Simulation summary

[DFT-r2SCAN] La2NiRh (Fm-3m): mean atomic volume = 22.5 Å^3/atom
[r2SCAN+rVV10] Rb3Ac2ScTe6 (C2/m): mean atomic volume = 39.9 Å^3/atom
[DFT-r2SCAN] Rb2MgBe2Se4 (C2/m): mean atomic volume = 24.1 Å^3/atom
[DFT-r2SCAN] KSrReH9 (Pnma): mean atomic volume = 10.8 Å^3/atom
[DFT-r2SCAN] Nb11Mo (Cmmm): mean atomic volume = 17.8 Å^3/atom
[DFT-r2SCAN] Pd9Al2Sb (P4/mmm): mean atomic volume = 15.1 Å^3/atom
[DFT-r2SCAN] Ca2Ag2Si (Immm): mean atomic volume = 22.6 Å^3/atom
[DFT-r2SCAN] Heusler HoAu2In: mean atomic volume = 20.6 Å^3/atom [experimental value: volume 20.27 Å³/atom (diffraction)]